Ga3AlPSb3 (space group Cm)
functional: DFT-r2SCAN
lowest optical phonon at the zone centre (negative if imaginary): 51.84 cm⁻¹

Ba2Ga2O5 (space group Imma)
functional: MACE-MPA-0 (machine-learned potential)
remark: without LO-TO splitting
highest zone-center phonon frequency: 816 cm⁻¹

Ba2MgAlBO6 (space group R3m)
functional: DFT-PBEsol
mean electron effective mass: 0.47 electron masses

LaNiIn2Si (space group Imm2), lattice fixed to that of LaPdIn2Si
functional: DFT (LDA)
calculated band gap: 0.0 eV

BaAl2Po4 (space group I422)
functional: MS0
hole mass (harmonic mean over directions): 0.251 m_e

Pt2Ag3Au3 (space group Fmmm)
functional: SG4
density of states within about 0.4 eV of the Fermi level: 0.380 states/eV per atom
highest zone-centre vibration of the computed cell: 191.1 cm⁻¹

wolframite-type ScNbO4 (space group P2/c)
functional: DFT-PBEsol
volume: 12 Å³ per atom

Ga4BP4Sb (space group R3m), at 3 GPa
functional: DFT-HSE06
volume: 19 Å³ per atom

rhombohedral LaFeO3, (0001) in-plane biaxial strain of -1.2%
functional: DFT-HSE06
largest spin moment on one atom: 4.181 μB
observed: unstrained LaFeO3 (orthorhombic perovskite, Pnma): ordered moment 4.6 μB (for Fe)

Al5P3As2 (space group R3m)
functional: DFT (LDA)
mean electron effective mass: 0.32 electron masses

Fe3GeAl2 (space group P4/mmm)
functional: DFT-PBEsol
lowest optical phonon at the zone centre (negative if imaginary): 155.1 cm⁻¹

LaPdCuZn (space group R3m)
functional: DFT-HSE06
elastic Debye temperature: 235.4 K

PtAsS (space group Pmn2_1)
functional: BEEF-vdW
volume: 19 Å³ per atom

Pb3SiGe4 (space group Amm2)
functional: DFT-HSE06
bulk modulus: 48 GPa

Li2Be2PAs (space group P4mm)
functional: DFT-HSE06
lowest optical phonon at the zone centre (negative if imaginary): 155.2 cm⁻¹

Cs3RbTe2 (space group P-4m2), (001) in-plane biaxial strain of +1.5%
functional: DFT-r2SCAN
static dielectric constant: 6